## o-hafnia [Pca21]
GW (G₀W₀@PBE) results
theoretical VBM–CBM gap: 5.89 eV
experiment: HfO2 (monoclinic, P21/c): band gap = 6.0 eV (approximate)

## zinc sulphide (ZnS) [P3m1], -3.6% uniaxial strain along [0001]
HSE06@PBE results
theoretical VBM–CBM gap: 3.32 eV
experiment: unstrained ZnS (zincblende, F-43m): band gap = 3.66 eV (300 K, direct)

## cadmium metastannate (CdSnO3) [R32], on the lattice of ZnSnO3
HSE06@PBE results
theoretical VBM–CBM gap: 2.63 eV
experiment: unstrained CdSnO3 (Pnma): optical gap = 3.0 eV (at an unstated temperature)

## ordered Y2Mg0.5Zn0.5S4 [F-43m], at 0.5 GPa
DFT (PBEsol) results
theoretical VBM–CBM gap: 1.06 eV

## tetragonal cesium superoxide, at 2 GPa
DFT (PBE) results
theoretical VBM–CBM gap: 0.00 eV

## ordered Mg0.2Zn0.8O [C2/m], -1% biaxial strain in the (001) plane
r2SCAN0 results
theoretical VBM–CBM gap: 4.44 eV
experiment: Mg0.2Zn0.8O (wurtzite, P63mc): band gap = 3.58 eV (film, 300 K, UV-Vis transmittance and reflectance)

## calcite-type ferric borate [R-3c]
BLYP results
theoretical VBM–CBM gap: 0.59 eV

## La1 N3 Sc2 [P-3m1], on the lattice of YSc2N3
DFT (PBE) results
theoretical VBM–CBM gap: 0.00 eV